Computed values

formula; symmetry; system; functional; remark; result; measured
monoclinic ordered Sn1.5Ge0.5SiN4; Pm, No. 6; -; GLLB-SC; -; CBM effective mass 0.27 m₀; -
La2AlRu3; R-3m; -; PET-OMat-S (machine-learned potential); -; enthalpy of formation -0.29 eV/atom; -
orthorhombic WCrSi4; Cmmm, No. 65; -; PBE; -; lowest q = 0 optical phonon frequency ν_opt (minus sign if imaginary) 179.9 1/cm; -
trigonal Pr2O3; P-3m1, No. 164; -; PBEsol; -; atomic volume 14.5 Å3/atom; Pr2O3 (P321): volume 15.40 Å³/atom (diffraction)
GeS; -; As substituting for S in a sheet, 1 in 16; PBE; doubtful; "total spin magnetic moment of the cell 0.500 μ_B; highest spin moment of any atom 0.049 μ_B"; -
tetragonal ordered Al0.25In0.75; I4/mmm, No. 139; -; r2SCAN; -; atomic volume 23.8 Å3/atom; -
Cd3Zn2S5; Cm; In substituting for Cd (site 2 of 3), 1 in 9; PBE; -; "lattice parameter a 13.45 Å; b-axis length 4.048 Å; c-axis length 10.01 Å; mean distance between the dopant and its 4 nearest neighbours 2.584 Å; per-atom volume change ΔV/V0 1.345 %"; -
trigonal B2NP (11-20); P3m1, No. 156; 4.3 Å film; PBEsol; -; γ_surf 0.68 J m-2; -